PET-OMat-S (machine-learned potential) run on W2SSe3, sheet, +1% uniaxial strain in its plane, at right angles to a shortest lattice vector finished: elastic strain energy = 1.055 meV atom⁻¹, σ_2D (uniaxial, tensile positive) = 1.081 N/m
GGA-PBEsol run on WSiC2 [P3m1], P3m1 order with 12% unlike pairs finished: E_form = 0.19 eV/atom
rVV10 run on nickel oxide (NiO) [Cmce], fixed SnO cell finished: magnetic moment = 1.00 μB per atom
HSE06@PBE run on stishovite (silica), [110]–[001] shear strain: +1.5% finished: computed minimum direct band gap = 7.513 eV; vs expt.: unstrained SiO2 (P42/mnm): optical gap = 8.75 eV (single crystal, 290 K, optical absorption threshold)
DFT-LDA run on CsCl-type CuZr (remark: doubtful) finished: magnetic moment = 0.00 μB per atom
rigid-ion Morse (force field) run on strontium stannate (SrSnO3) [Imma] finished: mean atomic volume = 13.4 Å3/atom; vs expt.: SrSnO3 (Pnma): volume = 13.13 Å³/atom (diffraction)
PBE+U run on Na2Fe2O3F2 [C2/m] finished: largest local magnetic moment (spin contribution) = 4.180 μB
SCAN run on zinc-blende silicon carbide (remark: doubtful: it includes the strain energy of another functional's geometry) finished: energy relative to the P3m1 phase = 1.09 meV atom⁻¹